* S1 Sn1 in I4/mmm, #139: RPA@r2SCAN (remark: doubtful: it includes the strain energy of another functional's geometry) E_form -0.49 eV/atom; vs experiment: S1 Sn1 (Pnma): formation enthalpy -100 kJ/mol (298 K)
* Cd1 O3 Sn1 in R3̄, #148, at 10 gigapascals: QSGW computed energy band gap 4.08 eV; vs experiment: Cd1 O3 Sn1 (ilmenite, R-3) at ambient pressure: band gap 3.07 eV
* Ni2CuAl3 in P3m1, on the lattice of Ni2AgAl3: AM05 average DOS within approximately ±0.2 eV of the Fermi level 0.481 states/eV per atom
* Pd2 S1 in P6₃/mmc, #194: PBEsol average DOS within approximately ±0.2 eV of the Fermi level 0.628 states/eV per atom
* Mn5In2Al in I4/mmm: HSE06 average DOS within approximately ±0.2 eV of the Fermi level 0.416 states/eV per atom, spin polarisation of the electronic states near the Fermi level -37.24 %, largest local magnetic moment (spin contribution) 3.709 μB
* L12 FePt₃, at 10 gigapascals: PBEsol (remark: not the ground state) average DOS within approximately ±0.2 eV of the Fermi level 1.188 states/eV per atom, ⟨v_F⟩ 3.127 10⁵ m/s, spin polarisation of the electronic states near the Fermi level -41.24 %, largest local magnetic moment (spin contribution) 3.101 μB; vs experiment: FePt3 (Cu3Au type, Pm-3m) at ambient pressure: ordered moment 3.3 μB (for Fe, atomically ordered, neutron diffraction)
* beta-Li₃N in P6₃/mmc, #194, shear strain of +1.5% between the [112̄0] and [11̄00] directions: RS-DDH computed energy band gap 2.58 eV; vs experiment: unstrained Li3N (hexagonal alpha-Li3N, P6/mmm): band gap 2.18 eV (single crystal, optical measurement)
* MoCoSi in F-43m: r²SCAN (remark: without LO-TO splitting) highest phonon wavenumber at q = 0 (without LO–TO splitting) 323 1/cm
* Cl1 N3 in Cmc2₁, #36, at 2 gigapascals: LDA computed energy band gap 2.10 eV
* Fe12 Si5 in R32, #155: PET-OMat-S (machine-learned potential) (remark: without LO-TO splitting) highest phonon wavenumber at q = 0 (without LO–TO splitting) 435 1/cm
* Al1 Co2 Rh2 Ti2 Zn1 in P4̄m2, #115: SevenNet-0 (machine-learned potential) lowest zone-centre optic mode frequency (negative when imaginary) 47.77 1/cm
* Br1 P1 Pb1 Sr1 in R3m, #160: r²SCAN electron band mass 0.27 mₑ
* Al9 Mo1 Ni1 Ta1 in R3, #146: rMS-RPBEl average DOS within approximately ±0.4 eV of the Fermi level 0.454 states/eV per atom
* MgZnNa4Si2Se8 in Amm2, at 2 GPa: r²SCAN electron band mass 0.24 mₑ
* Mg3 S6 Te2 Zn5 in P3m1, #156: r2SCAN+rVV10+SOC hole effective mass (harmonic mean over directions) 0.297 mₑ
* TiMoN2 in P63/mmc, +2.25% shear strain between [1-100] and [0001]: vdW-DF-cx average DOS within approximately ±0.2 eV of the Fermi level 0.434 states/eV per atom
* Ge: WC computed energy band gap 0.00 eV
* Co1 Fe4 Ni3 in P4/mmm, #123: EAM (force field) V/N 11.4 Å^3/atom
* Sc4AgGa2In in R-3m: SOGGA average DOS within approximately ±0.2 eV of the Fermi level 0.831 states/eV per atom
* HCl in Pnma: SCAN electron band mass 0.50 mₑ
* C₁₂H₁₆ZnN₂S₈ in C2/m, #12: LDA electron band mass 2.04 mₑ
* Cl6 Cs1 Mn1 Sc1 in P312, #149: PET-OMat-S (machine-learned potential) arithmetic mean of the Voigt and Reuss shear moduli 6.44 GPa, modulus of elasticity (Hill average) 16.96 GPa, elastic stiffness coefficient c11 31.58 GPa, elastic stiffness coefficient c12 13.68 GPa, elastic stiffness coefficient c13 9.66 GPa, elastic stiffness coefficient c33 17.36 GPa
* Al5 Ni2 Pt1 in I4/mmm, #139: PBEsol E_form -0.58 eV/atom
* W2Pt2AlCu in P21/m, -1% biaxial strain in the (001) plane: EAM (force field) strain-induced change in total energy 0.880 meV/atom, average of the two in-plane principal stresses (tension taken as positive) -0.964 GPa
* CF4 in Cmc21: r2SCAN+rVV10 computed direct band gap 10.18 eV
* C₂₀H₂₀S₂ in P1̄, #2, at 2 gigapascals: r2SCAN+D3(BJ) (remark: doubtful) hole effective mass (harmonic mean over directions) 2.167 mₑ
* Al1 Co1 in P2₁3, #198: PET-OMat-S (machine-learned potential) V/N 12.1 Å^3/atom
* Gd1 H1 S1 in P4/nmm, #129, at 4 gigapascals: SevenNet-0 (machine-learned potential) V/N 15.1 Å^3/atom
* Nb2 Pt1 S6 in C2/m, #12, at 1.5 gigapascals: r2SCAN+D3(BJ) average DOS within approximately ±0.2 eV of the Fermi level 0.136 states/eV per atom
* Cs2 F6 Mn1 in P3̄m1, #164, +1% equibiaxial strain in (0001): PBEsol (remark: doubtful) hole effective mass (harmonic mean over directions) 9.133 mₑ
* Ag2 As1 Sb1 Se4 in Imma, #74: r²SCAN average DOS within approximately ±0.4 eV of the Fermi level 0.142 states/eV per atom
* β-Al2TiO5 in Cmcm, +2% uniaxial strain along [001]: r²SCAN hole effective mass (harmonic mean over directions) 1.096 mₑ, strain-induced change in total energy 2.667 meV/atom, uniaxial normal stress (compression negative) 4.308 GPa